DFT results

Tl4FeCl6 (Cc) was studied in r²SCAN+U+rVV10, where its volume equals 28.3 Å³ per atom.

Within r²SCAN, Ta2FeRuAs2 (Pm) is found to have a volume of 16.3 Å³ per atom.

Within r²SCAN+rVV10, RbAg2SbS4 (P3221) is found to have a volume of 26.2 Å³ per atom. Experiment gives it a volume of 26.49 Å³/atom (diffraction).

ReSbO6 (P21/m) was studied in r²SCAN, where its volume equals 12.3 Å³ per atom.

CuMg(SeO3)2 (C2/m) was studied in r²SCAN+U, where its volume equals 13.6 Å³ per atom.

Within r²SCAN, CuAgZn3 (Pnma) is found to have a volume of 14.0 Å³ per atom.

Ag2CuTe2S6 (C2/m) was studied in r²SCAN, where its volume equals 21.5 Å³ per atom.

Hf3PdSb7 (Pnma) was studied in r²SCAN, where its volume equals 23.2 Å³ per atom.

CoNiIr (Cmcm) was studied in r²SCAN, where its volume equals 12.1 Å³ per atom.

Within r²SCAN, V2Ru5SiB2 (P4/mbm) is found to have a volume of 11.8 Å³ per atom.

CsCdAsO4 (P21/m) was studied in r²SCAN, where its volume equals 18.2 Å³ per atom.

Within r²SCAN, SrFeZnGa2 (P4/mmm) is found to have a volume of 20.4 Å³ per atom.

Within r²SCAN, Na3Li3CdCl8 (R-3m) is found to have a volume of 20.9 Å³ per atom.

CaMnF4 (C2/c) was studied in r²SCAN+U, where its volume equals 13.1 Å³ per atom.

TaNiCuAl (F-43m) was studied in r²SCAN, where its volume equals 13.4 Å³ per atom.

Within r²SCAN, TiO2 (Pnma) is found to have a volume of 11.4 Å³ per atom. In the lab, TiO2 (P42/mnm) shows a volume of 10.41 Å³/atom (diffraction).